{"compound": "NiAuIn4", "space_group": "P4/mmm", "system": "neutral H interstitial, 24-atom cell", "method": "HISS", "density of states within about 0.4 eV of the Fermi energy [states/eV per atom]": 0.282}
{"compound": "L12 TiPd3", "method": "DFT (PBEsol)", "density of states within about 0.4 eV of the Fermi energy [states/eV per atom]": 0.842}
{"compound": "Mg3Zn2", "space_group": "C2/m", "method": "hybrid DFT (HSE06)", "density of states within about 0.4 eV of the Fermi energy [states/eV per atom]": 0.265}
{"compound": "Pt5PdSe12", "space_group": "C2/m", "system": "bromine atom occupying a selenium lattice site (site 4 of 4), 1 in 24", "method": "DFT-LDA", "density of states within about 0.4 eV of the Fermi energy [states/eV per atom]": 0.252}
{"compound": "Pt2CuAl", "space_group": "P4/mmm", "system": "manganese atom occupying a copper lattice site, 1 in 8", "method": "DFT (r2SCAN)", "density of states within about 0.4 eV of the Fermi energy [states/eV per atom]": 0.226, "spin polarization around the Fermi energy [%]": -10.10, "total spin moment per cell [Bohr magnetons]": 4.146, "largest atomic spin magnetic moment [Bohr magnetons]": 3.899}
{"compound": "ZrTiSe2Te2", "space_group": "P3m1", "system": "neutral zirconium-site vacancy, 24-atom cell", "method": "rev-vdW-DF2", "density of states within about 0.4 eV of the Fermi energy [states/eV per atom]": 0.486}
{"compound": "Fe3Pt2Ni5", "space_group": "P4/mmm", "system": "aluminum atom occupying a nickel lattice site (site 2 of 3), 5% Al", "method": "DFT (r2SCAN)", "density of states within about 0.4 eV of the Fermi energy [states/eV per atom]": 0.845, "spin polarization around the Fermi energy [%]": -55.44, "total spin moment per cell [Bohr magnetons]": 49.16, "largest atomic spin magnetic moment [Bohr magnetons]": 3.004}
{"compound": "RuIn2", "space_group": "P4/mmm", "system": "neutral Ru-on-In antisite, 24-atom cell", "method": "hybrid DFT (HSE06)", "density of states within about 0.4 eV of the Fermi energy [states/eV per atom]": 0.399}
{"compound": "α-MnS", "space_group": "Fm-3m", "method": "DFT-LDA", "density of states within about 0.4 eV of the Fermi energy [states/eV per atom]": 0.757, "spin polarization around the Fermi energy [%]": -30.23, "largest atomic spin magnetic moment [Bohr magnetons]": 3.495, "expt.": "ordered moment = 5 μB (α, for Mn, 4.2 K)"}
{"compound": "Ti4InN2Se", "space_group": "Amm2", "method": "DFT (PBEsol)", "density of states within about 0.4 eV of the Fermi energy [states/eV per atom]": 0.520}
{"compound": "Nb4MoSi3", "space_group": "C2/c", "method": "N12", "density of states within about 0.4 eV of the Fermi energy [states/eV per atom]": 0.606}
{"compound": "NbPtB", "space_group": "Cmcm", "system": "gallium atom occupying a boron lattice site, 1 in 10", "method": "DFT (r2SCAN)", "density of states within about 0.4 eV of the Fermi energy [states/eV per atom]": 0.394}
{"compound": "Zr2Cu2GeSiP2", "space_group": "P-4m2", "system": "neutral P-on-Ge antisite, 32-atom cell", "method": "hybrid DFT (HSE06)", "density of states within about 0.4 eV of the Fermi energy [states/eV per atom]": 0.167}
{"compound": "LuIrAl", "space_group": "P-62m", "method": "DFT (PBEsol)", "density of states within about 0.4 eV of the Fermi energy [states/eV per atom]": 0.594}
{"compound": "BaSr3Zn2", "space_group": "C2/m", "method": "DFT (PBEsol)", "density of states within about 0.4 eV of the Fermi energy [states/eV per atom]": 1.246}
{"compound": "MnNi4Ge6", "space_group": "I-42m", "method": "DFT-LDA", "density of states within about 0.4 eV of the Fermi energy [states/eV per atom]": 0.519, "spin polarization around the Fermi energy [%]": -15.76, "largest atomic spin magnetic moment [Bohr magnetons]": 3.572}
{"compound": "B1 ferrous oxide", "method": "EV93", "density of states within about 0.4 eV of the Fermi energy [states/eV per atom]": 0.715, "spin polarization around the Fermi energy [%]": -97.06, "largest atomic spin magnetic moment [Bohr magnetons]": 3.643, "expt.": "ordered moment = 4.03 μB (for Fe, for the composition Fe₀.₉₉O, at 8 K, by neutron diffraction, on a powder)"}
{"compound": "Mg2Rh", "space_group": "I4/mmm", "method": "DFT (PBEsol)", "density of states within about 0.4 eV of the Fermi energy [states/eV per atom]": 0.345}
{"compound": "SrMg8Ir4", "space_group": "I4/mmm", "method": "DFT (r2SCAN)", "density of states within about 0.4 eV of the Fermi energy [states/eV per atom]": 0.647}
{"compound": "Zr6AuSn", "space_group": "Pm-3", "method": "HSE12", "density of states within about 0.4 eV of the Fermi energy [states/eV per atom]": 0.545}
{"compound": "Pd2CuSn", "space_group": "P4/mmm", "method": "hybrid DFT (HSE06)", "density of states within about 0.4 eV of the Fermi energy [states/eV per atom]": 0.305}
{"compound": "Mg3HfCo8", "space_group": "P3m1", "system": "neutral cobalt-site vacancy (site 1 of 4), 36-atom cell", "method": "DFT (r2SCAN)", "density of states within about 0.4 eV of the Fermi energy [states/eV per atom]": 0.823, "spin polarization around the Fermi energy [%]": -55.99, "total spin moment per cell [Bohr magnetons]": 32.55, "largest atomic spin magnetic moment [Bohr magnetons]": 1.749}
{"compound": "Ta2Se3Te", "space_group": "P-6m2", "system": "neutral oxygen interstitial defect, 36-atom cell", "method": "SG4", "remark": "doubtful: the cells may differ in a second way, such as a distortion that only some of them made, so their differences needn't come from the stated change", "density of states within about 0.4 eV of the Fermi energy [states/eV per atom]": 0.654}
{"compound": "CaTi2O4", "space_group": "Cmcm", "system": "magnesium atom occupying a calcium lattice site, 1 in 6", "method": "hybrid DFT (HSE06)", "density of states within about 0.4 eV of the Fermi energy [states/eV per atom]": 0.039}
{"compound": "Ta2MoAl8Ni", "space_group": "P3m1", "method": "DFT (r2SCAN)", "density of states within about 0.4 eV of the Fermi energy [states/eV per atom]": 0.294}
{"compound": "Sc2Zn3In3", "space_group": "Pmmm", "system": "Lu substituting for Sc, 1 in 8", "method": "DFT (PBEsol)", "density of states within about 0.4 eV of the Fermi energy [states/eV per atom]": 0.475}
{"compound": "MoRu3Al2", "space_group": "P4/mmm", "system": "germanium atom occupying an aluminum lattice site, 1 in 8", "method": "OFR2", "density of states within about 0.4 eV of the Fermi energy [states/eV per atom]": 0.581}
{"compound": "MgLa3O", "space_group": "Pm-3m", "system": "neutral lanthanum-site vacancy, 40-atom cell", "method": "rev-vdW-DF2", "density of states within about 0.4 eV of the Fermi energy [states/eV per atom]": 0.846}
{"compound": "Fe4CoGe2", "space_group": "R-3m", "system": "neutral germanium-site vacancy, 28-atom cell", "method": "DFT (PBEsol)", "density of states within about 0.4 eV of the Fermi energy [states/eV per atom]": 0.777, "spin polarization around the Fermi energy [%]": -0.03, "largest atomic spin magnetic moment [Bohr magnetons]": 2.305}
{"compound": "TiNbCo4Al2", "space_group": "P-4m2", "system": "tantalum atom occupying a niobium lattice site, 1 in 4", "method": "DFT (r2SCAN)", "density of states within about 0.4 eV of the Fermi energy [states/eV per atom]": 0.762}
{"compound": "V2W3CN4", "space_group": "P3m1", "system": "neutral C vacancy, 40-atom cell", "method": "HISS", "remark": "doubtful: the average over energy may be far from the value at the Fermi level itself, and can even change the other way", "density of states within about 0.4 eV of the Fermi energy [states/eV per atom]": 0.347}
{"compound": "IrPt2Al3", "space_group": "I4/mmm", "system": "neutral iridium-on-platinum antisite (next to 8 Al and 4 Ir), 24-atom cell", "method": "r2SCAN+D3(BJ)+SOC", "density of states within about 0.4 eV of the Fermi energy [states/eV per atom]": 0.216}